According to HSE12, monoclinic CsAgH4N2 [No. 6] has a calculated smallest direct gap of 3.319 eV. According to HSE06+D3(BJ), monoclinic Bi3AsS2Se4 [No. 8] has a calculated smallest direct gap of 0.577 eV and a hole mass (harmonic mean over directions) of 0.287 m_e. At the MN12-SX level, Ba3SiS4O [R3m] shows a calculated smallest direct gap of 3.562 eV. At the DD-RSH-CAM level, orthorhombic Ta2O5 [No. 65] shows a calculated smallest direct gap of 5.149 eV. Experiment gives Ta2O5 (Amm2) a band gap of 4.0 eV (powder, diffuse reflectance). According to PBE0-1/3, monoclinic In3YSb2Te6 [No. 8] has a calculated smallest direct gap of 1.909 eV. According to r²SCAN, rhombohedral ordered In0.25Ga0.5Al0.25As [No. 160] (on the lattice of InGa2AlP4) has a calculated smallest direct gap of 1.294 eV. At the HSE level, triclinic ZnScInSSe3 [No. 1] shows a calculated smallest direct gap of 3.247 eV. According to GGA-PBEsol, HfTiGe2O8 [I-4] (on the lattice of HfZrGe2O8) has a calculated smallest direct gap of 2.575 eV. According to GW (G0W0@r2SCAN), trigonal Cd3Zn3S2Te4 [No. 156] (+1.12% shear strain between [1-100] and [0001]) has a calculated smallest direct gap of 1.011 eV. According to HSE, γ-Mg2SiO4 (+1% biaxial strain in the (110) plane) has a calculated smallest direct gap of 6.800 eV. In the lab, unstrained Mg2SiO4 (forsterite, Pnma) shows a band gap of 7.8 eV. According to HISS+SOC, antiperovskite Sr3SnO [Pm-3m] has a calculated smallest direct gap of 0.205 eV. According to DFT-LDA, Ruddlesden–Popper Sr3Ti2O7 [I4/mmm] has a calculated smallest direct gap of 2.083 eV.